At the DFT (r2SCAN) level, monoclinic AlIn3NP3 (space group Cm) ([100]–[010] shear strain: +1.2%) (remark: without LO-TO splitting) shows a highest zone-center phonon frequency of 661 cm-1.
At the hybrid DFT (HSE06) level, cubic WAl3 (space group Pm-3m) (using the TiAl3 cell parameters) (remark: without LO-TO splitting) shows a highest zone-center phonon frequency of 334 cm-1.
According to DFT (r2SCAN), Ca4N2HCl (space group R-3m) (remark: without LO-TO splitting) has a highest zone-center phonon frequency of 834 cm-1.
According to SevenNet-0+D3(BJ) (machine-learned potential), Al4GeSnO10 (space group Amm2) (remark: without LO-TO splitting) has a highest zone-center phonon frequency of 864 cm-1.
At the PET-OMAD-S (machine-learned potential) level, hexagonal KBC (space group P-6m2) (remark: without LO-TO splitting) shows a highest zone-center phonon frequency of 932 cm-1.
At the MACE-MPA-0 (machine-learned potential) level, rhombohedral Ga4Al3PAs6 (space group R3m) (using the In4Al3PAs6 cell parameters) (remark: without LO-TO splitting) shows a highest zone-center phonon frequency of 309 cm-1.
According to DFT (r2SCAN), tetragonal SrSO4 (space group I4_1/amd) (remark: without LO-TO splitting) has a highest zone-center phonon frequency of 1106 cm-1. Experimentally, SrSO4 (Pnma) has a highest zone-centre phonon of 1190 cm⁻¹ (295 K, Raman spectroscopy).
According to DFT (PBEsol), tetragonal SnGe2SiO8 (space group P-4) (remark: without LO-TO splitting) has a highest zone-center phonon frequency of 982 cm-1.
According to DFT (r2SCAN), 2H-BaNiO3 (remark: without LO-TO splitting) has a highest zone-center phonon frequency of 648 cm-1.
At the DFT (r2SCAN) level, triclinic BeCdGeS3O (space group P1) ((010) plane strained biaxially by +2%) (remark: without LO-TO splitting) shows a highest zone-center phonon frequency of 781 cm-1.
At the DFT (r2SCAN) level, tetragonal MgCu4P2 (space group P4_2/mnm) ((001) plane strained biaxially by -2.4%) (remark: without LO-TO splitting) shows a highest zone-center phonon frequency of 382 cm-1.
According to DFT (r2SCAN), orthorhombic Mg2SiO4 (space group Cmc2_1) ((001) in-plane biaxial strain of +2.4%, no out-of-plane cell relaxation) (remark: without LO-TO splitting) has a highest zone-center phonon frequency of 880 cm-1. Measurements on unstrained Mg2SiO4 (spinel, Fd-3m) find a highest zone-centre phonon of 837 cm⁻¹ (powder, micro-Raman).